Simulation summary

Formula & Space group & Case & Functional & Remark & Result & lab value \\
\hline
TaMoSe2Te2 & P-6m2 & -1.2% uniaxial strain along [1-100] & rev-vdW-DF2 & - & density of electronic states g(E) within roughly 0.2 eV on either side of the Fermi level 0.582 states/eV per atom; strain energy 1.219 meV/atom; uniaxial normal stress (compression negative) -1.362 GPa & - \\
CuAl3 & Pm-3m, cubic & - & rSCAN & - & density of electronic states g(E) within roughly 0.2 eV on either side of the Fermi level 0.335 states/eV per atom & - \\
PbSrIr2O6 & P-6m2, hexagonal & - & DFT-LDA & - & density of electronic states g(E) within roughly 0.2 eV on either side of the Fermi level 0.459 states/eV per atom & - \\
3R-CaSi2 & R-3m, rhombohedral & initial symmetry R-3m, configuration 1 & DFT (PBEsol) & doubtful & ab-plane unscreened plasma frequency 2.138 eV & - \\
CaBaSn2O6 & P4/mmm & - & DFT (PBE) & - & lowest zone-center optical phonon frequency (negative if imaginary) -125.8 cm^-1; average high-frequency dielectric constant 4.651; isotropically averaged refractive index n(λ → ∞) 2.157 & - \\
ordered ZnSe0.5Te0.5 & P-4m2, tetragonal & - & LAK & - & calculated band gap 1.68 eV & ZnSe0.5Te0.5 (alloy, F-43m): band gap 2.3 eV \\
ordered Mg0.25Cd0.25Zn0.5S & P3m1, trigonal & uniaxial [0001] strain of -3%, laterally clamped & GLLB-SC & - & harmonic average of the effective mass of holes over crystal directions 0.617 mₑ & - \\
orthorhombic GeS & - & +2.4% (100) biaxial strain, out-of-plane dimension fixed & GLLB-SC & doubtful & harmonic average of the effective mass of holes over crystal directions 0.577 mₑ & unstrained GeS (orthorhombic layered, Pnma): hole mass 1.59 m_e (along b, 77 K, ARPES) \\
Li2MgIn & Fm-3m, cubic & - & PBE+SOC & - & density of electronic states g(E) within roughly 0.2 eV on either side of the Fermi level 0.316 states/eV per atom; mean Fermi velocity ⟨v_F⟩ 9.772 10⁵ m/s & - \\
GaAlB2N4 & P-6m2 & at 2 GPa & PBE0@PBE & - & calculated band gap 4.42 eV & - \\
PbRu3O8 & Cmmm & -0.5% biaxial strain in the (001) plane & DFT (PBE) & - & first-shell Ru bond distance (max.) 2.027 angstrom; strain component in the direction normal to (001) 0.407 % & - \\
zinc-blende InP & F-43m & - & DFT-LDA & without LO-TO splitting & highest phonon wavenumber at q = 0 (without LO–TO splitting) 303 cm^-1 & highest zone-centre phonon 308.2 cm⁻¹ (zincblende, 4.2 K, quoted from earlier work) \\
SbF3 & Pm-3m, cubic & - & DFT-LDA & - & heat of formation -2.24 eV atom⁻¹ & SbF3 (orthorhombic, Ama2): formation enthalpy -915.5 kJ/mol, or -2.372 eV/atom (298 K) \\
ZnSiN2 & R3m, rhombohedral & uniaxial strain ∥ [11-20]: -0.75% & DFT (PBEsol) & - & strain energy 0.504 meV/atom; uniaxial normal stress (compression negative) -1.960 GPa & - \\
Mg2ZnHgSTe3 & Pmm2 & -1% biaxial strain in the (001) plane & HSE06@PBE & - & calculated band gap 1.31 eV & - \\
Pb3Si4Ge7 & Cm & - & DFT (PBE) & - & calculated band gap 0.00 eV & - \\